First-principles data

Calculations on BiF3 (Pm-3m) with DFT-PBEsol yield a theoretical band gap of 2.96 eV. With DFT-PBEsol, we obtain for the (001) tetragonal Na4IrO4 surface (I4/m) (9.4 Å thick layer) a mean distance to the nearest neighbour of 2.078 Å, a distance between the film's outermost nuclei of 7.065 Å and a shortest distance between two atoms of 1.911 Å. In experiments on TiO2 (rutile, P42/mnm), the electron affinity is 3.9 eV (approximate). Calculations on the (001) surface of rutile TiO2 (P42/mnm) (8.9 Å film) with HSEsol yield an electron affinity of 3.49 eV. With vdW-DF, we obtain for Cl substituting for Se (next to 3 Nb) in MoNbSe4 (P-6m2) (6.25% Cl) a density of states within about 0.4 eV of the Fermi level of 0.324 states/eV per atom. With DFT (LDA), we obtain for orthorhombic Hf5ZrNi3Pt3Ge6 (Pmm2) (remark: doubtful: it includes the strain energy of another functional's geometry) a formation energy of -0.91 eV per atom. Calculations on the (11-20) surface of RbSrCO3F (P-6m2) (5.3 Å film) with r2SCAN+D3(BJ) yield an electron affinity of 1.17 eV. Calculations on the (100) surface of SnGeO4 (Cmmm) (6.5 Å film) with DFT-PBEsol yield a surface energy of 1.01 J/m². With PET-OMat-S (machine-learned potential), we obtain for HfTi3 (P63/mmc) a formation energy of 0.02 eV per atom. Calculations on orthorhombic Cd3ZnTe2Se2 (Cmm2) with SevenNet-0 (machine-learned potential) yield a shear modulus (Hill average) of 12.33 GPa, a Young's modulus (Hill average) of 33.60 GPa, a highest zone-centre vibration of the computed cell of 167.3 cm⁻¹, an energy of mixing from Cd3ZnSe4 and Cd3ZnTe4 in the P-43m structure of 9.742 meV/atom, a Poisson's ratio (Hill average) of 0.362 and a longitudinal speed of sound in a polycrystal of 3.245 km/s. With DFT (LDA), we obtain for neutral V_Si (site 4 of 6) in trigonal Si6Ge5Sn (P3m1) (supercell size: 36 atoms) (remark: doubtful: the moment doesn't fit the electron count, so bands are partly filled on this k-mesh) a net spin moment of the cell of 0.667 μB and a largest spin moment on one atom of 0.042 μB. Calculations on a (0001)-oriented film of LaAu3 (ca. 7 Å thick) with DFT-r2SCAN yield a density of states within about 0.2 eV of the Fermi level of 0.285 states/eV per atom. Calculations on a sheet of CuInTe2 (P-4m2) (1 layer) with PBE+D3(BJ) yield a mean distance to the nearest neighbour of 2.799 Å, a height between the outermost atoms of 3.652 Å and a lattice constant a of 4.243 Å. With PBE+D3(BJ), we obtain for a two-dimensional (2D) nanosheet of rhombohedral Ga2SeS (R3m) (number of layers: 1) (remark: doubtful) an electron affinity of 3.70 eV. With DFT-r2SCAN, we obtain for neutral H_i in monoclinic GeSi2 (C2/m) (36-atom simulation cell, Si-rich chemical potentials) (remark: doubtful: it includes the strain energy of another functional's geometry) a formation energy of 1.65 eV. With DFT-PBE, we obtain for neutral Hg_Se (next to 4 Hg) in rhombohedral Cd3Hg2S3Se2 (R3m) (40-atom host supercell, chemical potentials taken from the elemental phases) a formation energy of 1.64 eV. With DFT-PBEsol, we obtain for Se_P in trigonal Ga2Al2N3P (P3m1) (sublattice concentration 1/4) a lattice constant a of 3.311 Å, a lattice constant c of 11.06 Å, a mean distance from the doped site to its 4 nearest neighbours of 2.384 Å and a change in volume per atom of 1.484 %. Calculations on tetragonal Pb4HfTiSn2O12 (I4mm) with MACE-MPA-0 (machine-learned potential) yield a highest zone-centre vibration of the computed cell of 738.9 cm⁻¹. Experimentally, Fe0.5Ni0.5 (alloy, Fm-3m) has a saturation moment per atom of 1.69 μB (experimental value quoted from Swartzendruber et al.). Calculations on rhombohedral NiFe (R-3m) with DFT-r2SCAN yield a magnetic moment of 1.74 μB per atom. With PET-OMAD-S (machine-learned potential), we obtain for ZnCdAl4Se8 (C2) a formation energy of -0.78 eV per atom. Calculations on a two-dimensional (2D) nanosheet of monoclinic Sn2S3Se (Cm) (number of layers: 1) with rev-vdW-DF2 yield a theoretical band gap of 1.00 eV. Calculations on triclinic SnGe2SiO8 (P-1) with SevenNet-l3i5+D3(BJ) (machine-learned potential) yield a formation energy of -1.92 eV per atom. With DFT-PBEsol, we obtain for orthorhombic Bi2O2IBr (Pmn21) a bulk modulus of 34 GPa. Calculations on tetragonal BaSrCu4O4 (I-4m2) with WC (remark: doubtful: it includes the strain energy of another functional's geometry) yield a formation energy of -1.35 eV per atom. Calculations on the (11-20) rhombohedral MgCdZn3S5 surface (R3m) (7.8 Å thick layer) with revPBE+D3(BJ) (remark: doubtful: it includes the strain energy of another functional's geometry) yield a surface energy of 0.80 J/m².